In experiments on Al2O3 (R-3c), the volume is 8.47 Å³/atom (diffraction). Within PBEsol, α-Al<sub>2</sub>O<sub>3</sub> is found to have a volume per atom of 9 Å³/atom.

Measurements on CrNaSi2O6 (C2/c) find a volume of 10.46 Å³/atom (diffraction). CrNaSi<sub>2</sub>O<sub>6</sub> pyroxene was studied in SCAN, where its volume per atom equals 10 Å³/atom.

In the lab, CeS (Fm-3m) shows a volume of 24.11 Å³/atom (diffraction). cubic CeS in Fm-3m, cubic was studied in SCAN, where its volume per atom equals 24 Å³/atom.

In the lab, CuYb2BaO5 (Pnma) shows a volume of 13.28 Å³/atom (diffraction). Within r2SCAN+D4, Yb-211 (CuYb<sub>2</sub>BaO<sub>5</sub>) is found to have a volume per atom of 13 Å³/atom.

In the lab, BaF2 (Fm-3m) shows a volume of 19.86 Å³/atom (diffraction). cubic BaF2 in Fm-3m was studied in revPBE+D3, where its volume per atom equals 20 Å³/atom.

Within OFR2, AlTi<sub>2</sub>C MAX phase in P6<sub>3</sub>/mmc, hexagonal is found to have a volume per atom of 14 Å³/atom.

Experimentally, SbI3 (R-3) has a volume of 42.20 Å³/atom (diffraction). rhombohedral SbI3 in R-3 was studied in revPBE+D3, where its volume per atom equals 39 Å³/atom.

In experiments on LiBr (Fm-3m), the volume is 20.81 Å³/atom (diffraction). Within r2SCANh, rock-salt LiBr is found to have a volume per atom of 21 Å³/atom.

Measurements on La2O3 (Ia-3) find a volume of 18.62 Å³/atom (diffraction). cubic La<sub>2</sub>O<sub>3</sub> in Ia-3, cubic was studied in optB86b-vdW, where its volume per atom equals 18 Å³/atom.

In the lab, SnO (P4/nmm) shows a volume of 17.48 Å³/atom (diffraction). Within HSE06+D3, α-SnO in P4/nmm, tetragonal is found to have a volume per atom of 16 Å³/atom.

Experiment gives CoP3 (Im-3) a volume of 14.33 Å³/atom (diffraction). Within MACE-MPA-0 (a learned potential that was trained on PBE), at its own relaxed structure and not DFT's, CoP3 in Im-3 is found to have a volume per atom of 15 Å³/atom.

In experiments on Cr5Si3 (I4/mcm), the volume is 12.18 Å³/atom (diffraction). Within PET-OMat (a learned potential that was trained on PBE), at its own relaxed structure and not DFT's, tetragonal Cr<sub>5</sub>Si<sub>3</sub> in I4/mcm, tetragonal is found to have a volume per atom of 12 Å³/atom.

In the lab, Bi7O5F11 (C2) shows a volume of 14.85 Å³/atom (293 K, diffraction). Bi7O5F11 in C2 was studied in B3LYP (remark: it relaxed far from the starting structure), where its volume per atom equals 16 Å³/atom.

Experimentally, Ru (P63/mmc) has a volume of 13.55 Å³/atom (diffraction). Ru was studied in r2SCAN+D3, where its volume per atom equals 13 Å³/atom.

Experiment gives NaH (Fm-3m) a volume of 14.53 Å³/atom (diffraction). Within PET-OMATPES (a learned potential that was trained on r2SCAN), at its own relaxed structure and not DFT's, NaCl-type NaH is found to have a volume per atom of 14 Å³/atom.

Experimentally, GaYBa2Te5 (Cmc21) has a volume of 34.73 Å³/atom (153 K, diffraction). Within BLYP, orthorhombic GaYBa<sub>2</sub>Te<sub>5</sub> in Cmc2<sub>1</sub>, orthorhombic is found to have a volume per atom of 40 Å³/atom.

As measured, Al2Mn3Si3O12 (Ia-3d) has a volume of 9.81 Å³/atom (348 K, diffraction). cubic Al<sub>2</sub>Mn<sub>3</sub>Si<sub>3</sub>O<sub>12</sub> in Ia-3d, cubic was studied in r2SCAN+rVV10, where its volume per atom equals 10 Å³/atom.

B2 CsBr was studied in r2SCAN+D4, where its volume per atom equals 40 Å³/atom.

orthorhombic Ga<sub>2</sub>Ru in Fddd, orthorhombic was studied in PBE0, where its volume per atom equals 14 Å³/atom.

In the lab, IrNb (P4/mmm) shows a volume of 15.67 Å³/atom (diffraction). L10 IrNb was studied in revPBE+D3, where its volume per atom equals 15 Å³/atom.

In experiments on Cu2Cs3I5 (Pnma), the volume is 42.61 Å³/atom (diffraction). Within r2SCAN-L, orthorhombic Cu<sub>2</sub>Cs<sub>3</sub>I<sub>5</sub> in Pnma, orthorhombic is found to have a volume per atom of 43 Å³/atom.

Experiment gives Ba2YInSe5 (Cmc21) a volume of 29.37 Å³/atom (153 K, diffraction). Ba2YInSe5 in Cmc21 was studied in r2SCAN, where its volume per atom equals 31 Å³/atom.

cubic YB<sub>6</sub> in Pm-3m, cubic was studied in HSEsol, where its volume per atom equals 10 Å³/atom.

Measurements on Ta2SrO6 (Pnma) find a volume of 13.12 Å³/atom (diffraction). orthorhombic Ta<sub>2</sub>SrO<sub>6</sub> in Pnma, orthorhombic was studied in BEEF-vdW, where its volume per atom equals 14 Å³/atom.